First-principles data

crystal & space group & system & functional & remark & E$_{vac}$ − E$_{VBM}$ [eV] & experiment \\
\hline
Ga2SeS & Pmn21 & (100) surface, 5.6 Å film & DFT (PBEsol) & - & 5.44 & - \\
1T-SnSSe & - & atomically thin sheet, N = 3 layers & DFT (PBEsol) & doubtful & 6.36 & - \\
O2 Sn1 & I$\bar{4}$2d & (110) slab, 6.2 Å thick layer & r2SCAN meta-GGA & - & 8.08 & O2 Sn1 (rutile, P42/mnm): ionisation energy = 8.5 eV \\
WS3 & P4/ncc & sheet, 2 layers & r²SCAN+D3(BJ) & - & 5.97 & - \\